DFT results

In experiments on Zn3MgO4 (alloy, P63mc), the band gap is 3.83 eV (film, optical absorption).
Q: What does HSE06@PBE give for Zn3MgO4 (Amm2, #38)?
A: The calculated minimum vertical band gap is 3.005 eV.

Measurements on bulk Na3PS4 (P-421c) find a band gap of 4.05 eV (powder, UV-vis diffuse reflectance).
Task: estimate the PBEsol result for a (001) slab of cubic Na3PS4 (10.4 Å film).
Answer: calculated minimum vertical band gap 2.446 eV

Task: estimate the PBE0@PBE result for a (010) slab of Ge2N2O (Cmc21, #36) (8.7 Å film).
Answer: calculated minimum vertical band gap 3.695 eV

Q: What does PBE give for a (11-20) slab of Ca2SbCl (P3m1, #156) (6.9 Å film)?
A: The calculated minimum vertical band gap is 1.058 eV.